Computed values

r2SCAN+rVV10, averaged at 300 K gives monoclinic ordered In2Te0.5Se2.5 [Pm] a mean hole effective mass mh* of 1.409 mₑ. PBEsol gives Y2CI [P63/mmc] a line resistivity at 8 nm linewidth and 300 K (square cross-section) of 47.6 μΩ cm. HSE06 with spin-orbit coupling gives rhombohedral TlLaO2 [R3m] a HSE06 Rashba coefficient αR at the CBM of 0.13 eV Å, a uniaxial spin fraction at the CB edge (HSE06) of 80 %, an overall proportion of CBM spin polarization along one axis from HSE06 of 40 %, a valley splitting at the valence band maximum (HSE06) of 0.000 meV and a direct–fundamental bandgap difference ΔEg in HSE06 with SOC of 0.00 eV. r2SCAN gives rhombohedral InGeTe3 [R-3] a maximum eigenvalue of the hole effective-mass tensor of 2.33 mₑ, a DOS effective mass md* for holes of 3.84 mₑ, an energy separation to the next band at the valence band maximum of 0.26 eV, a minimum VB1–VB2 splitting over states near the VBM of 0.00 eV and a mean effective mass m* of the heavier charge carrier of 0.65 mₑ. r2SCAN gives orthorhombic Sr5Hg7Ti12O36 [Imm2] a calculated energy band gap of 2.35 eV. a calculation of effective masses (r2SCAN on HSE06's structure, without spin-orbit coupling) predicts that tetragonal Rb2CuPdCl5 [P4/mmm] has a hole effective mass in the lightest direction of 0.86 mₑ, a maximum eigenvalue of the hole effective-mass tensor of 1.77 mₑ, an energy separation to the next band at the valence band maximum of 0.38 eV, a minimum CB to CB+1 separation ΔE_min around the CBM of 3.26 eV, a minimum VB1–VB2 splitting over states near the VBM of 0.28 eV and a maximum electron or hole effective mass over all directions (r2SCAN) of 1.77 mₑ. r2SCAN predicts that Cs4Pb3F10 [Pc] has an optical permittivity ε_opt of 2.65, a lowest Γ-point optical vibrational wavenumber of 17 1/cm, a maximum zone-center phonon frequency with LO-TO splitting of 406 1/cm and an average polar-mode frequency ⟨ω⟩ of 67 1/cm. r2SCAN, for the best-conducting or the mean polarisation predicts that tetragonal Au2Zn2Sn [I4/mmm] has a lowest plasmon energy (best-conducting or mean polarization) of 10.65 eV. PBEsol, at 300 K with vibrations gives monoclinic NiSi2P3 [Cm] a mean atomic volume at T = 300 K from the PBEsol functional with lattice vibrations of 17.07 Å³ per atom. r2SCAN predicts that monoclinic Cu2P2SeS [P21/m] has a formation energy from the elements of -0.24 eV atom⁻¹. PET-OMAD, anharmonic (SCPH), static frequency at 300 K (on a structure that the potential relaxed and DFT didn't) gives rhombohedral PbCdF4 [R-3m] (temperature: 300) a static frequency of the lowest Γ-point optical phonon at 300 K from SCPH with a machine-learned potential of 58 1/cm. PBEsol, Reuss's bound at 300 K gives KTh2Te6 [Amm2] a PBEsol Reuss bulk modulus KR at 300 K of 25 GPa. r2SCAN+rVV10 predicts that orthorhombic Sr3In2P4 [Pnnm] has a calculated minimum direct energy gap of 0.98 eV. HSE06 gives monoclinic NaLiAs2S4 [Pc] a calculated minimum direct energy gap of 1.99 eV. r2SCAN predicts that cubic BaRh2 [Fd-3m] has a Fermi velocity of 3.99 10⁵ m/s. r2SCAN+rVV10 predicts that monoclinic ZrNI [P21/c] has a D_calc of 5.27 g/cc, an energy relative to competing phases of -131 meV/atom and a cohesive energy Ec of 5.74 eV atom⁻¹. In experiments on ZrNI (FeOCl type, Pmmn), the density is 5.31 g/cm³ (X-ray density, X-ray powder diffraction). r2SCAN+D4, averaged at 300 K gives WSe2 [P-6m2] a mean hole effective mass mh* of 0.99 mₑ. Measurements on WSe2 (1H monolayer, P63/mmc) find a hole mass of 0.4 m_e (monolayer, doped, scanning SET compressibility). phonons alone in r2SCAN, at 300 K gives tetragonal SrCu2SiAs [I4mm] a mean free path of conduction electrons at 300 K with the r2SCAN meta-GGA of 11.5 nm. r2SCAN gives orthorhombic Ca3Zn6Ga5 [Imm2] a D_calc of 5.53 g/cc, an energy relative to competing phases of 45 meV/atom, a cohesive energy Ec of 2.46 eV atom⁻¹ and a D(EF) of 0.30 per eV per atom. r2SCAN predicts that rhombohedral Na2LiAlF6 [R3] has an optical permittivity ε_opt of 1.85. r2SCAN, from the Fermi surface predicts that triclinic Ni11P4 [P1] has an average plasma frequency of 2.47 eV. HSE06 gives trigonal Li5VO2F4 [P-3m1] a calculated energy band gap of 2.53 eV. r2SCAN, of the electrons alone, at long wavelengths gives orthorhombic NaLiSO4 [P212121] a refr. index of 1.486 and a birefringence of 0.040. Experiment gives NaLiSO4 (P31c) a refractive index of 1.495 (powder, at 589 nm, along c, grain immersion in white light). PBEsol gives tetragonal Ti2Ag2Al [I4/mmm] (wavelength: 300, thickness: 10) a smallest principal value of ħω_p of 2.97 eV, an intermediate principal plasma energy normalized to the largest of 1, a reflectance at 300 nm of 44 %, a −ε1/ε2 at 300 nm of 0.10, a L* of 81 and a CIELAB red–green component of -1. r2SCAN gives orthorhombic SnO [Pmc21] (gap: HSE06, wavelength: 589, thickness: 500) a calculated Kane energy at the minimum direct band gap of 3.68 eV. r2SCAN predicts that trigonal Li2CeP2 [P-3m1] has a net magnetization of 0.00 Bohr magnetons per atom. r2SCAN predicts that zircon-type YPO4 has a D_calc of 4.25 g/cc, an energy relative to competing phases of -193 meV/atom and a cohesive energy Ec of 6.45 eV atom⁻¹. When YPO4 (I41/amd) is measured, the density is 4.307 g/cm³ (xenotime (zircon type), 299 K, X-ray diffraction). r2SCAN+rVV10 predicts that tetragonal LiCa2CuBi4 [P-4m2] has a width of the photon-energy range with indefinite permittivity of 0.00 eV, a chroma C* of 28, a L* of 75, a CIELAB red–green component of 10, a colour coordinate b* of 26 and a smallest principal value of ħω_p of 2.85 eV. r2SCAN predicts that orthorhombic RaIrB [Cmce] has a formation energy from the elements of -0.41 eV atom⁻¹. r2SCAN+rVV10, from the elastic constants gives rhombohedral LuOI [R-3m] a compressional wave speed in the polycrystal of 3.04 km s⁻¹, a polycrystalline transverse sound velocity of 1.71 km s⁻¹ and a ΘD (elastic) of 186 K. r2SCAN gives tetragonal Li8Pb5 [I4/mmm] a net magnetization of 0.00 Bohr magnetons per atom. r2SCAN gives orthorhombic KAuSe [Cmcm] (remark: without LO-TO splitting) an ω_max(Γ) of 231 1/cm.